## Hg3SeTe2 [#119], in the unit cell of Cd3SeTe2
DFT (LDA) results
arithmetic mean of the Voigt and Reuss shear moduli: 12.94 GPa
Hill Young's modulus E_H: 36.30 GPa
c11: 85.88 GPa
c33: 70.10 GPa
c44: 19.29 GPa
aggregate shear-wave velocity V_S: 1.248 km s⁻¹

## ordered AlP0.875As0.125 [#8]
PET-OMAD-S (machine-learned potential) results
arithmetic mean of the Voigt and Reuss shear moduli: 36.24 GPa
Hill Young's modulus E_H: 93.18 GPa
Poisson's ratio from the Hill-averaged bulk and shear moduli: 0.286
empirically estimated Vickers hardness: 5.472 GPa
polycrystalline P-wave velocity: 6.991 km s⁻¹
aggregate shear-wave velocity V_S: 3.829 km s⁻¹

## VTaSi2 [#166]
MACE-MPA-0 (machine-learned potential) results
arithmetic mean of the Voigt and Reuss shear moduli: 64.74 GPa
Hill Young's modulus E_H: 164.9 GPa
c11: 219.1 GPa
c12: 48.34 GPa
c13: 102.6 GPa
c33: 150.3 GPa

## GaAs
GFN1-xTB (tight binding) results
arithmetic mean of the Voigt and Reuss shear moduli: 29.81 GPa
Hill Young's modulus E_H: 75.88 GPa
energy relative to wurtzite: -4.44 meV/atom
experiment: shear modulus = 46.6 GPa, Young's modulus = 120.4 GPa (zincblende, isotropic polycrystal average)

## zincblende CdS [#216]
PBE+D3(BJ) results
arithmetic mean of the Voigt and Reuss shear moduli: 15.82 GPa
Hill Young's modulus E_H: 43.59 GPa
c11: 70.62 GPa
c12: 53.95 GPa
c44: 24.26 GPa
experiment: CdS (P63mc): Young's modulus = 41 GPa (polycrystal, 298 K); CdS (hexagonal, P63mc): shear modulus = 15 GPa (polycrystal, 293 K)

## TiMoS4 [P-6m2]
GFN1-xTB (tight binding) results
remark: doubtful: it relaxed to a cell whose proportions differ from the given one's by over 8%
arithmetic mean of the Voigt and Reuss shear moduli: 18.41 GPa
Hill Young's modulus E_H: 49.62 GPa
c11: 138.8 GPa
c12: 49.63 GPa
c13: 15.20 GPa

## rutile MnF2 [#136]
DFT-PBEsol results
arithmetic mean of the Voigt and Reuss shear moduli: 27.00 GPa
Hill Young's modulus E_H: 74.09 GPa
largest on-site spin moment: 4.416 μ_B
aggregate shear-wave velocity V_S: 2.617 km s⁻¹
Debye temperature from elastic constants: 373.2 K
experiment: shear modulus = 31.65 GPa (rutile, 300 K, Hill average of single-crystal constants, pulse ultrasonic), ordered moment = 5 μB (rutile, for Mn), transverse speed of sound = 2.76 km/s (rutile, polycrystal), Debye temperature = 397.6 K (rutile, 298 K, from elastic constants, from Hill average sound velocities at room temperature, resonance)

## RbYOTe [#25]
MACE-MPA-0 (machine-learned potential) results
arithmetic mean of the Voigt and Reuss shear moduli: 4.38 GPa
Hill Young's modulus E_H: 12.44 GPa